Q: What does DFT (r2SCAN) give for a neutral Cu-on-In antisite in 2H-CuInO2 (space group P63/mmc) (32-atom cell)?
A: The net spin moment of the cell is 2 μB and the largest spin moment on one atom is 0.827 μB.

Task: estimate the MACE-MPA-0 (machine-learned potential) result for zinc-blende GaP (space group F-43m, no. 216).
Answer: volume 20.9 Å³/atom
In the lab, it shows a volume of 20.24 Å³/atom (diffraction).